First-principles data

1. NiRu(101) surface (P4/mmm), 8.5 Å film: GGA-PBE avg. NN distance r_NN 2.495 Å, film thickness (nucleus to nucleus) 6.374 Å, shortest interatomic distance 2.426 Å
2. MgSiO3(100) surface (C2/m), 12.6 Å film: HSE06@PBE ionization potential 9.10 eV
3. HgCd5S3Te3 (P3m1): GGA-PBEsol calculated E_gap (HOMO-LUMO) 0.000 eV
4. TiZr3O8 (I-42m), neutral interstitial titanium (Ti_i), 24-atom cell, from the pure elements: SevenNet-0 (machine-learned potential) defect formation energy 1.22 eV
5. corundum-type In2O3: PBE+D3(BJ) volume 13.2 Å^3/atom [observed: volume = 12.61 Å³/atom (diffraction)]
6. CuRhCs4C4(11-20) surface (P-3m1), 8.4 Å film: DFT-LDA ionization potential 1.70 eV
7. Rh2LiSi2 (P4/mbm), neutral lithium-on-silicon antisite defect (Li_Si), 30-atom cell, from the pure elements: PET-OMAD-S (machine-learned potential) defect formation energy 0.33 eV
8. Mn(111) surface (Fm-3m), 10.1 Å film: revPBE (remark: doubtful) N(E) within ~0.2 eV of E_F 1.245 states/eV per atom
9. NiAs-type CuSn (P6_3/mmc): SevenNet-0 (machine-learned potential) ΔH_f -0.03 eV atom⁻¹
10. tetragonal rutile SnO2(001) surface, 6.4 Å film: SCAN (remark: doubtful: it includes the strain energy of another functional's geometry) surface energy 2.04 J/m^2
11. MoW2NbS8 (Pmm2): PBE+D3(BJ) unit-cell edge length a 3.192 Å, cell length b 11.95 Å, unit cell dimension c 5.530 Å
12. tetragonal TiPbO3 (P4mm), substitutional hydrogen impurity at the oxygen site (H_O) (next to 1 Ti), 16.7% H: PBE0 (remark: doubtful) M_tot per cell 0.036 Bohr magnetons, highest spin magnetic moment among all atomic sites 0.023 Bohr magnetons
13. GaSe (P-6m2): r2SCANh calculated widest gap in the density of states around E_F 1.770 eV, calculated E_gap (HOMO-LUMO) 1.770 eV [observed: band gap = 2.1 eV (layered bulk, photoluminescence)]
14. CrCuS2 (R3m): GGA-PBEsol highest spin magnetic moment among all atomic sites 2.816 Bohr magnetons [observed: ordered moment = 2.37 μB (for Cr, by neutron diffraction)]
15. CdPbCs2Br6 (P4/mmm): TPSS calculated band gap 0.90 eV
16. SiGe(001) surface (Pmma), 16.6 Å film, hydrogen-capped: GGA-PBEsol film thickness t between the outermost non-hydrogen atom centers 15.12 Å, shortest distance between non-H atoms 2.368 Å